Calculated properties

C10H5Cl2NO2 [P-1, no. 2]
functional: HSE06+D3
remark: doubtful
CBM effective mass: 6.11 m_e

CrNi6Sb [P4/mmm, no. 123]
functional: DFT-PBEsol
remark: without LO-TO splitting
ω_max(Γ): 287 cm⁻¹

Y2Ir6B [Fm-3m], +2% biaxial strain in the (001) plane
functional: PET-MAD-S 1.6 (machine-learned potential)
average volume per atom: 15.8 A^3/atom

Pb2Sn2SeS3 [I4/mmm, no. 139]
functional: PET-MAD-S 1.6 (machine-learned potential)
elastic stiffness coefficient c44: 15.48 GPa
polycrystalline Poisson's ratio ν (Hill average): 0.288
polycrystalline longitudinal sound velocity: 3.721 km/s
polycrystalline shear wave velocity: 2.030 km/s
Θ_D (elastic): 226.2 K

ZrS3 [Cmcm, no. 63], at 1.5 GPa
functional: rev-vdW-DF2
computed E_gap: 0.82 eV
measured: ZrS3 (P21/m) at ambient pressure: band gap 1.91 eV

ZrPdSi3 [P2/m, no. 10]
functional: r2SCAN+rVV10
remark: doubtful: it includes the strain energy of another functional's geometry
ΔH_f: -0.55 eV atom⁻¹

Y3Lu3Al2N [Fmm2, no. 42]
functional: DFT-r2SCAN
K_0: 69 GPa

stannite-type Cu2CdSnTe4, +3% uniaxial deformation along [100]
functional: DFT-HSE06
computed E_gap: 0.59 eV